First-principles data

## CsCl-type LiAu (space group Pm-3m)
vdW-DF-cx results
net magnetization: 0.00 Bohr magnetons per atom

## Ca$_{2}$TiSi$_{3}$O$_{10}$ (space group P$\bar{1}$)
r²SCAN results
static k value: 12.9

## Mg-Hg-In compound MgHgIn (space group I4mm)
r²SCAN results
cell volume per atom: 22.6 A^3/atom

## Nd$_{3}$TaO$_{7}$ (neodymium tantalum oxide) (space group C222$_{1}$)
PBEsol results
mass per unit volume: 7.58 g/cm^3

## Li-La-Cu compound Li$_{2}$LaCu (space group Cmcm)
r²SCAN results
site magnetic moment (max.): 0.05 μB
saturation magnetisation μ_0M_s: 0.03 T
magnitude of the spin polarization at the Fermi level: 8 %

## TlScS$_{2}$ (thallium scandium sulfide) (space group P$\bar{3}$m1)
r2SCAN+rVV10 results
cell volume per atom: 23.1 A^3/atom

## KBiP2S6 (space group P2_1, No. 4)
r2SCAN+rVV10 results
cell volume per atom: 23.9 A^3/atom
measured: volume 24.25 Å³/atom (293 K, diffraction)

## ordered Ga$_{0.5}$Al$_{0.5}$Cl$_{2}$ (space group Pnna)
the Bethe-Salpeter equation (on r2SCAN's bands) results
Bethe-Salpeter binding energy E$_{b}$ of the first singlet exciton: 1.121 eV
energy of the first bright exciton relative to the lowest singlet exciton: 20 meV
splitting between the lowest singlet and the first non-dark singlet: 20 meV
total oscillator strength density of the lowest-lying bright exciton: 4.36 per nm³
lowest bright exciton oscillator strength for optimally polarised light: 13.1 per nm³
E(S$_{1}$) − E(T$_{1}$): 1145.9 meV

## La-Pd-Al compound LaPd$_{2}$Al$_{2}$ (space group I4/mmm)
r²SCAN results
theoretical E$_{gap}$: 0.00 eV

## Sn2SeS (space group Pmc21)
r²SCAN results
electron DOS mass: 0.44 m0
effective electron mass m$_{n}$* in the direction of lowest mass: 0.16 m0
largest principal value of the conduction-band effective mass tensor: 0.55 m0
interband spacing to the next-higher band at the electron band edge: 0.84 eV
DOS effective mass m$_{d}$* for holes: 0.61 m0
minimum eigenvalue of the hole effective-mass tensor: 0.19 m0

## K-Tl compound KTl (space group Cmce)
r²SCAN results
theoretical E$_{gap}$: 0.33 eV

## TaMoAs$_{2}$ (tantalum molybdenum arsenide) (space group P$\bar{6}$m2)
r²SCAN results
ΔE$_{f}$: -0.41 eV/atom

## ullmannite-type IrSbS, element: Sb
a learned potential, harmonic, on a structure that the potential relaxed and DFT didn't results
lowest Γ-point optical phonon frequency from a machine-learned potential (negative if imaginary): 111 cm^-1
highest zone-centre mode wavenumber from an ML force field neglecting LO/TO splitting: 366 cm^-1
lowest phonon frequency at cell-doubling wavevectors from a machine-learning potential (negative if imaginary): 74 cm^-1
most negative phonon frequency (MLIP, 0 if no imaginary modes): 0 cm^-1
upper limit of the phonon spectrum predicted by an ML potential: 367 cm^-1
average vibrational frequency calculated with a machine-learned force field: 222 cm^-1

## YAl$_{2}$Si$_{2}$ (yttrium aluminum silicide) (space group P$\bar{3}$m1)
phonons alone in PBEsol, at 300 K results
electron λ$_{mfp}$(300 K): 12.4 nm

## LuGaC (lutetium gallium carbide) (space group Cmcm)
PBEsol results
electron-phonon resistivity at 300 K: 21.2 μΩ-cm

## WNiB$_{2}$ (tungsten nickel boride) (space group Pnma)
r²SCAN results
ΔE$_{f}$: -0.33 eV/atom

## K$_{3}$Cu$_{3}$P$_{2}$ (potassium copper phosphide) (space group R$\bar{3}$m), temperature: 300, doping: 20
r²SCAN results
conductivity effective mass at an electron concentration of 10²⁰ cm⁻³ and 300 K: 0.47 m0
Fermi surface complexity factor at 300 K for an electron concentration of 10²⁰ cm⁻³: 4.4
peak thermoelectric power factor (PF) for electrons along the most favorable axis at 300 K with a constant relaxation time of 10 fs: 15.9 μW/(cm K²)
conductivity effective mass at a hole concentration of 10²⁰ cm⁻³ and 300 K: 1.37 m0
p-type Fermi surface complexity factor N$_{v}$*K* at 10²⁰ cm⁻³ and 300 K: 2.9
maximum p-type power factor along the best axis at 300 K (τ = 10 fs): 23.8 μW/(cm K²)

## Mg-Rh-Al compound MgRh$_{4}$Al$_{3}$ (space group Im$\bar{3}$m)
PBEsol results
electron-phonon resistivity at 300 K: 3.0 μΩ-cm

## KF3 (space group P4/mbm)
r2SCAN+rVV10 results
net magnetization: 0.00 Bohr magnetons per atom

## MgPdAs (magnesium palladium arsenide) (space group F$\bar{4}$3m)
r²SCAN results
unscreened plasma frequency ω$_{p}$ from the r²SCAN functional: 5.95 eV
300 K resistivity of 8-nm-wide square nanowires calculated with the r²SCAN functional: 35.2 μΩ-cm
phonon contribution to the resistivity at 77 K (Ziman formula, r2SCAN meta-GGA): 4.72 μΩ-cm
phonon-limited temperature coefficient of resistivity α (r2SCAN, 300 K): 0.35 % per K
τ$_{Drude}$ (300 K, r2SCAN): 5.7 fs
resistivity anisotropy ρ$_{max}$/ρ$_{min}$ (r2SCAN): 1

## Li$_{2}$Ca$_{2}$(CO$_{3}$)$_{3}$ (space group R32)
r²SCAN results
cell volume per atom: 12.1 A^3/atom

## In$_{3}$AsSe$_{3}$ (space group P6$_{3}$mc)
r2SCAN+rVV10 results
net magnetization: 0.00 Bohr magnetons per atom

## Ca$_{2}$Al$_{5}$Si (calcium aluminum silicide) (space group P4/mmm), wavelength: 532, thickness: 10
PBEsol, from the optical spectrum results
Drude plasma frequency: 6.21 eV

## BaTaNbO$_{6}$ (barium tantalum niobium oxide) (space group P2)
r²SCAN results
ΔE$_{f}$: -3.19 eV/atom